DFT results

trigonal K$_{2}$TcF$_{6}$ (potassium technetium fluoride) in P-3m1, #164 was studied in DFT (r2SCAN), where its V/N equals 14.8 A^3/atom. In experiments on it, the volume is 14.91 Å³/atom (213 K, diffraction). monoclinic Rb$_{2}$BiPuTe$_{4}$ (rubidium bismuth plutonium telluride) in P2/m, #10 was studied in r2SCAN+rVV10, where its V/N equals 38.5 A^3/atom. Within DFT (r2SCAN), hexagonal La-Rh-Ir-Sn compound La$_{3}$Rh$_{2}$IrSn$_{3}$ in P-62m, #189 is found to have a V/N of 23.1 A^3/atom. monoclinic Ag$_{3}$Po$_{2}$Cl$_{2}$ in C2/m, #12 was studied in r2SCAN+rVV10, where its V/N equals 25.4 A^3/atom. ScAuZnGa in F-43m was studied in DFT (r2SCAN), where its V/N equals 17.0 A^3/atom. Within DFT (r2SCAN), tetragonal Hf-Zr-Mo-Rh compound HfZrMoRh in P4mm, #99 is found to have a V/N of 17.9 A^3/atom. monoclinic Nb-W-Mo compound Nb$_{3}$W$_{4}$Mo$_{4}$ in C2/m, #12 was studied in DFT (r2SCAN), where its V/N equals 16.3 A^3/atom. rhombohedral YCo$_{3}$Si$_{7}$ (yttrium cobalt silicide) in R-3c, #167 was studied in DFT (r2SCAN), where its V/N equals 13.2 A^3/atom.